Calculated properties

With DFT-HSE06, we obtain for copper at the titanium position in cubic TiSrO<sub>3</sub> (Pm-3m) (substituted fraction x = 1/7) (remark: doubtful: the moment doesn't fit the electron count, so bands are partly filled on this k-mesh) a theoretical largest gap near E<sub>F</sub> of 2.060 eV, a theoretical gap between the highest occupied and lowest unoccupied levels of 0.000 eV, a net spin magnetisation per cell of 2.522 μB and a maximum local spin moment of 1.060 μB. In experiments on undoped TiSrO3 (Pm-3m), the band gap is 3.2 eV (powder, photoelectrochemical photocurrent spectrum).
Calculations on Al<sub>2</sub>GaIn<sub>4</sub>As<sub>7</sub> (R3m) with DFT-HSE06 yield a theoretical largest gap near E<sub>F</sub> of 0.712 eV and a theoretical gap between the highest occupied and lowest unoccupied levels of 0.712 eV.